layered hexagonal Al$_{0.75}$Sc$_{0.25}$N, held flat, with Hf substituted on 6.25% of cation sites and 2.08% of cation sites left vacant for charge compensation, in-plane cell vectors of the wurtzite phase's (0001) plane scaled by -3% biaxial strain, one special quasi-random Al$_{32}$Sc$_{12}$Hf$_{3}$N$_{48}$ cell
functional: DFT (LDA)
remark: not checked against measurements
a: 3.160 Å
c-axis lattice parameter: 4.575 Å

anatase TiO$_{2}$ co-doped with 1 Y and 1 P on Ti sites per 16 formula units, lowest-energy config. found, stress = 0, SG Pm, ideal anatase axes a ≤ b
functional: DFT (LDA)
remark: not checked against measurements
lattice constant a: 3.680 Å
unit-cell edge length b: 3.814 Å
c-axis lattice constant: 9.706 Å
volume per formula unit: 34.05 Å3
maximum deviation from 90° of the angles between lattice vectors: 0.1 deg

layered hexagonal AlN (constrained planar) with 16.7% of the cations replaced by Y in complete columns along the c axis, Al$_{40}$Y$_{8}$N$_{48}$ supercell, zero stress
functional: DFT (LDA)
remark: not checked against measurements
a: 3.362 Å
c-axis lattice parameter: 4.396 Å

Mg-doped polar orthorhombic (Pca2_1) ZrO$_{2}$ with Mg on 3.12% of cation sites, compensating vacancies on 1.56% and uncompensated vacancies on 1.56% of the O sites, fully relaxed, single Zr$_{31}$MgO$_{62}$ SQS
functional: DFT (LDA)
remark: not checked against measurements
a: 5.198 Å
cell parameter b: 5.011 Å
c-axis lattice parameter: 5.035 Å

beryllium-doped ZnO, hexagonal BN-like polymorph with planarity enforced, 8.33% cation-site doping, in-plane cell vectors of the wurtzite phase's (0001) plane scaled by +3% biaxial strain, one special quasi-random Zn$_{44}$Be$_{4}$O$_{48}$ cell
functional: DFT (LDA)
remark: not checked against measurements
a: 3.236 Å
c-axis lattice parameter: 4.627 Å

cubic zinc-blende ZnO with La substituted on 12.5% of the cation sites and 6.25% of the cation sites left vacant for charge compensation, fully relaxed, single Zn$_{39}$La$_{6}$O$_{48}$ SQS
functional: DFT (LDA)
remark: not checked against measurements
a: 4.546 Å

zinc blende ZnO with Na on 8.33% of the cation sites and In on 8.33% of the cation sites, stress-free, one quasi-random Zn40Na4In4O48 cell
functional: DFT-r2SCAN
remark: not checked against measurements
a: 4.622 Å

a (110) superlattice of perovskite CaTiO3 and CaZrO3, 1 and 1 cation planes in turn, stress-free, space group P21/c, pseudocubic axes a ≤ b
functional: DFT (LDA)
remark: not checked against measurements
lattice constant a: 3.850 Å
unit-cell edge length b: 3.855 Å
c-axis lattice constant: 3.923 Å
volume per formula unit: 58.20 Å3
mean angle subtended at a shared anion by adjacent octahedral cations: 147.2 deg
maximum deviation from 90° of the angles between lattice vectors: 1.7 deg

rock-salt ZnO with 2.08% Si substitution and 2.08% compensating cation vacancies (both per cation site), fully relaxed, single Zn$_{46}$SiO$_{48}$ SQS
functional: DFT-PBEsol
remark: not checked against measurements
a: 4.257 Å

16-formula-unit rock-salt MgO supercell with 2 Zr_Mg and 4 Li_Mg, zero-stress geometry in C2/m, lowest-energy atomic arrangement found, axes chosen so that a$_{pc}$ ≤ b$_{pc}$ ≤ c$_{pc}$
functional: DFT (LDA)
remark: not checked against measurements
lattice constant a: 4.202 Å
unit-cell edge length b: 4.210 Å
c-axis lattice constant: 4.210 Å
volume per formula unit: 18.62 Å3
maximum deviation from 90° of the angles between lattice vectors: 0.2 deg

layered hexagonal phase of AlN containing calcium at 8.33% and tin at 8.33% of the cation sites, constrained to stay flat, fully relaxed, single Al$_{40}$Ca$_{4}$Sn$_{4}$N$_{48}$ SQS
functional: DFT (LDA)
remark: not checked against measurements
a: 3.362 Å
c-axis lattice parameter: 4.252 Å

orthorhombic ReCoB [Pnma, #62]
functional: RPBE
remark: the lattice has imaginary phonons at 295 K in one or more functionals
lattice constant a: 5.6435 Å
cell parameter along the b axis: 3.3048 Å
c-axis lattice parameter: 6.5189 Å
experimental value: a = 5.648, b = 3.221, c = 6.554 Å (diffraction, on the paper's own axes)

halite-structured Zn$_{0.67}$Mg$_{0.33}$O with a cation-site Li occupancy of 8.33% and compensating oxygen vacancies making up 4.17% of the O sublattice, fully relaxed, single Zn$_{28}$Mg$_{16}$Li$_{4}$O$_{46}$ SQS
functional: DFT-PBEsol
remark: not checked against measurements
a: 4.240 Å

layered hexagonal phase of AlN containing lithium at 8.33% and tantalum at 8.33% of the cation sites, constrained to stay flat, fully relaxed, single Al$_{40}$Li$_{4}$Ta$_{4}$N$_{48}$ SQS
functional: DFT-r2SCAN
remark: not checked against measurements
a: 3.326 Å
c-axis lattice parameter: 4.223 Å

Sn-doped Sr$_{5}$Ti$_{4}$O$_{13}$ (Ruddlesden-Popper phase, 1 Ti replaced per 2 formula units), stress-free, space group P1, the ideal Ruddlesden-Popper cell's axes a ≤ b
functional: DFT-PBEsol
remark: not checked against measurements
lattice constant a: 3.898 Å
unit-cell edge length b: 3.898 Å
c-axis lattice constant: 36.061 Å
volume per formula unit: 273.99 Å3
mean angle subtended at a shared anion by adjacent octahedral cations: 172.9 deg

calcium-doped ZnO, hexagonal BN-like polymorph with planarity enforced, 25% cation-site doping, in-plane cell vectors of the wurtzite phase's (0001) plane scaled by -3% biaxial strain, one special quasi-random Zn$_{36}$Ca$_{12}$O$_{48}$ cell
functional: r2SCAN+rVV10
remark: not checked against measurements
a: 3.269 Å
c-axis lattice parameter: 5.451 Å

HfO$_{2}$ in the polar orthorhombic (Pca2₁) phase with anion-site C (3.12%) and compensating vacancies on 3.12% of the O sites, Hf$_{32}$C$_{2}$O$_{60}$ supercell, zero stress
functional: r2SCAN+rVV10
remark: not checked against measurements
a: 5.225 Å
cell parameter b: 4.987 Å
c-axis lattice parameter: 5.076 Å

rs-Al$_{0.75}$Sc$_{0.25}$N with 8.33 cation% Zn and 8.33 cation% Zr, fully relaxed, single Al$_{28}$Sc$_{12}$Zr$_{4}$Zn$_{4}$N$_{48}$ SQS
functional: DFT-PBEsol
remark: not checked against measurements
a: 4.248 Å

rutile TiO$_{2}$ with 2 Ti replaced by Y and 1 oxygen vacancy in a supercell of 8 formula units, lowest-energy configuration found, (101) film coherently strained to SnO$_{2}$, space group P1, ideal rutile axes
functional: r2SCAN+rVV10
remark: not checked against measurements; the film keeps a shear from its dopants' order
lattice constant a: 4.769 Å
unit-cell edge length b: 4.756 Å
c-axis lattice constant: 3.140 Å

layered hexagonal phase of AlN containing zinc at 8.33% and hafnium at 8.33% of the cation sites, constrained to stay flat, in-plane cell vectors of the wurtzite phase's (0001) plane scaled by +1% biaxial strain, one special quasi-random Al$_{40}$Zn$_{4}$Hf$_{4}$N$_{48}$ cell
functional: DFT-r2SCAN
remark: not checked against measurements
a: 3.197 Å
c-axis lattice parameter: 4.484 Å

perovskite cell of 8 BaTiO$_{3}$ units with co-substitution of 1 Ti by Mg and 2 Ba by La, zero-stress geometry with Cm symmetry, lowest-energy atomic arrangement found, axes chosen so that a$_{pc}$ ≤ b$_{pc}$ ≤ c$_{pc}$
functional: DFT-PBEsol
remark: not checked against measurements
lattice constant a: 3.945 Å
unit-cell edge length b: 3.982 Å
c-axis lattice constant: 3.982 Å
volume per formula unit: 62.56 Å3
mean angle subtended at a shared anion by adjacent octahedral cations: 173.0 deg
maximum deviation from 90° of the angles between lattice vectors: 0.3 deg

cubic zinc-blende Zn$_{0.67}$Mg$_{0.33}$O with Hf substituted on 4.17% of the cation sites and 4.17% of the cation sites left vacant for charge compensation, fully relaxed, single Zn$_{28}$Mg$_{16}$Hf$_{2}$O$_{48}$ SQS
functional: DFT (LDA)
remark: not checked against measurements
a: 4.496 Å

NaCl-type MgO–ZnO superlattice with (110) orientation, 3 and 1 cation planes in turn, stress-free, space group Pmmm, pseudocubic axes a ≤ b
functional: DFT-PBEsol
remark: not checked against measurements
lattice constant a: 4.226 Å
unit-cell edge length b: 4.226 Å
c-axis lattice constant: 4.223 Å
volume per formula unit: 18.86 Å3
maximum deviation from 90° of the angles between lattice vectors: 0.1 deg

Ce-doped rutile TiO$_{2}$ (1 Ce replacing Ti in 16 formula units), stress-free, space group Cm, the ideal rutile cell's axes a ≤ b
functional: r2SCAN+rVV10
remark: not checked against measurements; the rutile cell can't hold a distortion that may lower it
lattice constant a: 4.613 Å
unit-cell edge length b: 4.614 Å
c-axis lattice constant: 2.999 Å
volume per formula unit: 31.91 Å3
maximum deviation from 90° of the angles between lattice vectors: 0.6 deg